Simulation summary

trigonal Cu4NaAs2 in #164 | r²SCAN | formation energy -0.2 eV per atom
monoclinic Co3NiCuO8 in #8 | r²SCAN+U | formation energy -0.9 eV per atom
rhombohedral Ti2Sc3C5 in #166, spin-restricted | r²SCAN | formation energy -0.7 eV per atom
tetragonal CoMgTe2 in #122 | r²SCAN+rVV10 | formation energy -0.5 eV per atom
Ba2LuWO6 in I4/mmm | r²SCAN+U | formation energy -3.2 eV per atom
monoclinic Mn2SiN3 in #9 | r²SCAN | formation energy -0.8 eV per atom
rhombohedral AlMoO6H6 in #146 | r²SCAN+U+rVV10 | formation energy -1.7 eV per atom
orthorhombic PtOsZr2 in #38 | r²SCAN | formation energy -0.8 eV per atom
cubic cesium hexachloroniobate(V) in #216 | PBE | formation energy -1.6 eV per atom
HoOCl in P4/nmm | r²SCAN+rVV10 | formation energy -3.6 eV per atom; vs expt.: formation enthalpy = -996.3 kJ/mol (powder, average of published experimental values)
SrPdF4 in I4/mcm | r²SCAN+rVV10 | formation energy -2.9 eV per atom
MgZrNi4 in F-43m | r²SCAN | formation energy -0.4 eV per atom
tetragonal Ti2TlF7 in #139 | r²SCAN | formation energy -3.3 eV per atom
orthorhombic OsW2B2 in #65, spin-restricted | r²SCAN | formation energy -0.2 eV per atom
rhombohedral TlCl2 in #160 | r²SCAN+rVV10 | formation energy -0.9 eV per atom
NpSe3 in P21/m | r²SCAN+rVV10 | formation energy -1.2 eV per atom